tetragonal Ta<sub>5</sub>Rh<sub>4</sub>Pt intermetallic [P4/mmm, tetragonal], (101) facet, 8.4 Å thin film by r2SCAN => ⟨d<sub>NN</sub>⟩ 2.678 Å, film thickness (nucleus to nucleus) 7.663 Å, shortest interatomic distance 2.602 Å
orthorhombic ordered YAs<sub>0.75</sub>Sb<sub>0.25</sub> [Cmmm, orthorhombic] by r2SCAN => volume 26.0 Å3/atom
CuZn15 [P-6m2], neutral Zn vacancy (site 3 of 5), 48-atom cell by r2SCAN => mean outward relaxation of the nearest neighbours around the defect -0.060 Å, greatest distance moved by any host atom 0.119 Å
magnesium manganese germanide MgMnGe, film with its surfaces parallel to the (100) planes, ~8 Å thick by LDA => total magnetic moment per atom 0.72 μB per atom
Al6P5Sb [P3m1] by PBEsol => DOS within ~0.4 eV of E<sub>F</sub> 0.066 states/eV per atom
monoclinic CdClI [P2<sub>1</sub>/m, monoclinic], 2D form, 2 ML by r²SCAN+D3(BJ) => E<sub>vac</sub> − E<sub>CBM</sub> 3.46 eV
rhombohedral lithium lanthanum iron oxide LiLa<sub>2</sub>FeO<sub>6</sub> [R-3, rhombohedral] by mBEEF (remark: not the ground state) => maximum local spin moment 2.445 μB
tetragonal BaSr<sub>2</sub>Ca<sub>3</sub> intermetallic [P4/mmm, tetragonal], neutral Ba vacancy, 24-atom simulation cell by r²SCAN-L => DOS within ~0.4 eV of E<sub>F</sub> 1.506 states/eV per atom
MgCd5Te6 [R3], neutral Cd vacancy (site 3 of 3), 24-atom cell, from the pure elements by r²SCAN+D3(BJ) => defect formation energy 3.13 eV
orthorhombic yttrium hafnium oxide Y<sub>2</sub>HfO<sub>5</sub> (001) [Cmcm, orthorhombic], 5.4 Å thin film by r2SCAN => ⟨d<sub>NN</sub>⟩ 2.066 Å, film thickness (nucleus to nucleus) 3.539 Å, shortest interatomic distance 1.977 Å
orthorhombic Mg<sub>2</sub>GeO<sub>4</sub> (magnesium orthogermanate) [Pbam, orthorhombic], (010) facet, 18.0 Å thin film by r2SCAN => E<sub>vac</sub> − E<sub>CBM</sub> 2.70 eV
orthorhombic V<sub>5</sub>Al intermetallic [Cmmm, orthorhombic] by BEEF-vdW => DOS within ~0.2 eV of E<sub>F</sub> 1.018 states/eV per atom
tetragonal palladium nickel selenide Pd<sub>3</sub>NiSe<sub>4</sub> [P4<sub>2</sub>/m, tetragonal], neutral Ni vacancy, 32-atom cell, chemical potentials of the pure elements by HSE06 (remark: doubtful: it includes the strain energy of another functional's geometry) => defect formation energy 2.87 eV
trigonal ordered Cd<sub>0.375</sub>Zn<sub>0.625</sub>S<sub>0.5</sub>Se<sub>0.5</sub> [P3m1, trigonal], I incorporated on the Se sublattice (site 1 of 4), sublattice concentration 1/12 by r2SCAN => a-axis length 4.037 Å, unit cell dimension c 26.92 Å, average distance from the dopant site to its 4 nearest neighbors 2.823 Å, volume change per atom 2.187 %
trigonal CoNi<sub>3</sub>Cu<sub>2</sub> intermetallic [P3m1, trigonal], (11-20) facet, 3.7 Å thin film by HSE06 => total magnetic moment per atom 0.78 μB per atom
cubic perovskite potassium niobium oxide by vdW-DF-cx => volume 13.1 Å3/atom; vs experiment: KNbO3 (P4mm): volume = 12.98 Å³/atom (diffraction)